r2SCAN+U+rVV10 shifted to the HSE06 gap gives CoZn₂Cl₆ (C2/c, monoclinic) a refractive index at 589 nm (at 36° from c) of 1.76, a refractive index at 589 nm (along b) of 1.77 and a refractive index at 589 nm (at 13° from a) of 1.79.
hybrid DFT (HSE06) predicts that ZnSiAsP (I2₁2₁2₁, orthorhombic) has a calculated band gap of 1.81 eV.
DFT (r2SCAN) gives Fe2Pt3Cu (P4/mmm) a site moments (Fe) of 3.31 μB.
hybrid DFT (HSE06) predicts that Mo₃Al₂O₁₂ (Pbcn, orthorhombic) has a calculated least direct gap of 5.34 eV and a calculated band gap with spin-orbit coupling of 5.29 eV.
DFT (r2SCAN) gives ZnRu₂Nb (Fm-3m, cubic) a volume of 14.5 Å³ per atom.
r2SCAN+U gives Nb₂PuCs₃O₈ (P-3m1, trigonal) a field gradient Vzz (Nb) of -0.68 ×10²¹ V/m², a field gradient's asymmetry (Nb) of 0.02, a quadrupole coupling size (Nb) of 5.25 MHz and a highest NQR line (Nb) of 0.876 MHz.
hybrid DFT (HSE06) gives AcLiOBr₂ (P4/nmm, tetragonal) a calculated least direct gap of 5.29 eV, a calculated band gap with spin-orbit coupling of 5.11 eV and a calculated least direct gap with spin-orbit coupling of 5.11 eV.
DFT (r2SCAN) predicts that SnZn₃Sc₄ (R-3m, rhombohedral) has a unscreened plasma energy of free electrons of 2.70 eV, a least unscreened plasma energy over polarisations of 2.20 eV, a lowest plasmon of 13.71 eV, a plasmonic quality −ε1/ε2 at 633 nm of 0.02, a sunlight absorbed by an opaque piece of 47 % and a daylight through a 10 nm film of 26 %.
r2SCAN+U gives Mo₂CaBa₃O₉ (C2, monoclinic) a formation energy of -2.82 eV per atom.
DFT (r2SCAN) gives NiCaSi₂ (Cmcm, orthorhombic) (remark: metallic, and in good metals electrons carry most of the heat) an electronic thermal conductivity by Wiedemann Franz at 300 K of 39 W/(m K), a bulk over shear modulus of 1.73, a longitudinal sound speed of 6.84 km/s, a transverse sound speed of 3.91 km/s, a mean sound speed of 4.35 km/s, a Debye temperature of 506 K and a minimum lattice thermal conductivity of 1.3 W/(m K).
DFT (r2SCAN) predicts that TiCuSn (P63/mmc) has a mean interband ε2 from 800 to 2500 nm of 32.
DFT (r2SCAN) gives AgZn(SeO4)2 (C2/m) a nearest neighbours (Se–O) of 1.63 Å, a nearest neighbours (Zn–O) of 2.00 Å and a nearest neighbours (Ag–O) of 2.10 Å.
r2SCAN+rVV10 shifted to the HSE06 gap predicts that CsBr2F (P4/mmm) has a refractive index at 589 nm (across c) of 1.58 and a refractive index at 589 nm (along c) of 2.52.
r2SCAN+rVV10 gives K2CaCeSe4 (P2/m) a mean Bader charge (K) of 0.80 e, a mean Bader charge (Ca) of 1.50 e, a mean Bader charge (Ce) of 1.87 e and a mean Bader charge (Se) of -1.24 e.
r2SCAN+U gives VB₂O₄ (C2/c, monoclinic) a mean Bader charge (V) of 1.53 e, a mean Bader charge (B) of 2.43 e and a mean Bader charge (O) of -1.60 e.
hybrid DFT (HSE06) gives TmSmK₂Te₄ (P2/m, monoclinic) (remark: 4f levels left out) a calculated least direct gap of 1.88 eV, a calculated band gap with spin-orbit coupling of 1.57 eV and a calculated least direct gap with spin-orbit coupling of 1.58 eV.
r2SCAN+rVV10 gives SrCaPbCl6 (P42nm) a field gradient Vzz (Sr) of 2.48 ×10²¹ V/m², a field gradient's asymmetry (Sr) of 0.52, a quadrupole coupling size (Sr) of 18.3 MHz, a highest NQR line (Sr) of 2.98 MHz, a field gradient Vzz (Ca) of -0.83 ×10²¹ V/m² and a field gradient's asymmetry (Ca) of 0.79.
DFT (r2SCAN) gives Zr₃CBi (Cmmm, orthorhombic) a mean Bader charge (Zr) of 1.24 e, a mean Bader charge (C) of -2.29 e and a mean Bader charge (Bi) of -1.41 e.
Experiment gives W2Li2O7 (P-1) an optical gap of 4.03 eV (powder, absorption onset in UV-Vis diffuse reflectance). GW (G0W0@r2SCAN) gives W₂Li₂O₇ (P-1, triclinic) a calculated least direct gap of 6.05 eV, a quasiparticle weight at valence top of 0.76, a quasiparticle weight at conduction bottom of 0.80, a calculated band gap with spin-orbit coupling of 5.95 eV and a calculated least direct gap with spin-orbit coupling of 6.02 eV.
r2SCAN+rVV10 predicts that Ba3CeMnS6 (R-3c) has a mean Bader charge (Ba) of 1.48 e, a mean Bader charge (Ce) of 1.91 e, a mean Bader charge (Mn) of 1.26 e and a mean Bader charge (S) of -1.27 e.
DFT (r2SCAN) gives AuSrF₆ (P-1, triclinic) an elastic constant (C44) of 33.3 GPa, an elastic constant (C55) of 26.0 GPa, an elastic constant (C66) of 35.3 GPa, an elastic constant (C14) of 10.7 GPa, an elastic constant (C15) of -2.8 GPa and an elastic constant (C16) of -3.3 GPa.
DFT (r2SCAN) gives Ga₂Ca₃GeSi (Imm2, orthorhombic) a mean Bader charge (Ca) of 1.37 e, a mean Bader charge (Ga) of -0.60 e, a mean Bader charge (Ge) of -1.48 e and a mean Bader charge (Si) of -1.42 e.
r2SCAN+rVV10 predicts that C11H7NO2 (P-1) has a nearest neighbours (C–H) of 1.07 Å, a nearest neighbours (C–C) of 1.20 Å, a nearest neighbours (C–O) of 1.21 Å and a nearest neighbours (C–N) of 1.37 Å.
GW (G0W0@r2SCAN) gives chalcopyrite GaCuSe₂ (I-42d, tetragonal) a quasiparticle weight at valence top of 0.69 and a quasiparticle weight at conduction bottom of 0.76.